Computed values

ZnCdMgTe3 [P3m1] was studied in DFT-PBEsol (remark: without LO-TO splitting), where its top zone-centre optical mode equals 266 1/cm.
Within WC, rock-salt TaC [Fm-3m] (remark: without LO-TO splitting) is found to have a top zone-centre optical mode of 554 1/cm.
SnSi5 [P3m1] (+1% (0001) biaxial strain) was studied in GFN1-xTB (tight binding) (remark: without LO-TO splitting), where its top zone-centre optical mode equals 463 1/cm.
Within SevenNet-l3i5 (machine-learned potential), AgIrPt2 [C2/m] (remark: without LO-TO splitting) is found to have a top zone-centre optical mode of 200 1/cm.
Within DFT-PBEsol, fluorite-type SiO2 (remark: without LO-TO splitting) is found to have a top zone-centre optical mode of 611 1/cm. In experiments on SiO2 (P42/mnm), the highest zone-centre phonon is 966.2 cm⁻¹ (Raman).
Within PBE+D3(BJ), Ga3InSe4 [P3m1] (-1.2% uniaxial deformation along [11-20]) (remark: without LO-TO splitting) is found to have a top zone-centre optical mode of 298 1/cm.
Within DFT-PBEsol, an atomically thin sheet of GaBCO (remark: without LO-TO splitting) is found to have a top zone-centre optical mode of 1001 1/cm.
AlRhAgPt [Pmmm] was studied in PET-OMat-S (machine-learned potential) (remark: without LO-TO splitting), where its top zone-centre optical mode equals 236 1/cm.